DFT results

Li<sub>2</sub>CuBiS<sub>4</sub> (I-42m) | PBEsol0 | theoretical E<sub>g</sub>^dir: 1.290 eV
Ga2AlB2P5 (R3m), +2% uniaxial strain along [0001], other dimensions held | DFT-HSE06 | theoretical E<sub>g</sub>^dir: 1.716 eV
C<sub>4</sub>H<sub>6</sub>N<sub>6</sub>S<sub>3</sub> (C2/c) | HSE06+D3(BJ) | theoretical E<sub>g</sub>^dir: 2.762 eV | m<sub>h</sub>* (harmonic average over directions): 1.979 m₀
SnPt<sub>4</sub>S<sub>10</sub> (C2/m) | HSE06+D3(BJ) | theoretical E<sub>g</sub>^dir: 1.839 eV
Fr<sub>2</sub>SnH<sub>6</sub> (P-3m1) | RS-DDH | theoretical E<sub>g</sub>^dir: 3.058 eV
oxammite (C<sub>2</sub>H<sub>10</sub>N<sub>2</sub>O<sub>5</sub>), (100) plane strained biaxially by +1.6% | HLE17 | theoretical E<sub>g</sub>^dir: 4.147 eV
CuAgAsO<sub>3</sub> (Pc) | HSE12s+SOC | theoretical E<sub>g</sub>^dir: 2.361 eV
Ag<sub>3</sub>VSSe<sub>3</sub> (R3m) | HSE12s | theoretical E<sub>g</sub>^dir: 1.949 eV | m<sub>h</sub>* (harmonic average over directions): 0.675 m₀ | G<sub>Hill</sub>: 8.00 GPa | Young's modulus (Voigt–Reuss–Hill average): 20.99 GPa | elastic stiffness c11: 27.18 GPa | elastic stiffness c12: 11.64 GPa
GeSi<sub>4</sub>C<sub>5</sub> (P3m1) | GW (G0W0 from r2SCAN) | theoretical E<sub>g</sub>^dir: 4.133 eV
Mg2PbZn2Te5 (I-4m2) | MN15 | theoretical E<sub>g</sub>^dir: 3.009 eV
PSF<sub>3</sub> (Pmn2<sub>1</sub>) | HSE06+D3 | theoretical E<sub>g</sub>^dir: 6.128 eV | m<sub>h</sub>* (harmonic average over directions): 2.210 m₀
RTP (RbTiPO<sub>5</sub>), at p = 5 GPa | DFT-HSE06 | theoretical E<sub>g</sub>^dir: 4.925 eV | m<sub>h</sub>* (harmonic average over directions): 1.765 m₀ [measured: RbTiPO5 (Pna21) at ambient pressure: optical gap 3.44 eV (along a, polarized transmission)]
BiN<sub>2</sub>F<sub>5</sub> (Immm) | DFT (LDA) | theoretical E<sub>g</sub>^dir: 2.660 eV
Al<sub>2</sub>Se<sub>3</sub>S<sub>2</sub> (Cm) | rev-vdW-DF2 | theoretical E<sub>g</sub>^dir: 1.524 eV
Na4HgP2 (R-3m), -0.75% uniaxial strain along [0001] | DFT-PBEsol | theoretical E<sub>g</sub>^dir: 1.129 eV
C<sub>18</sub>H<sub>12</sub>N<sub>4</sub> (P-1) | HSE06+D3 | theoretical E<sub>g</sub>^dir: 2.347 eV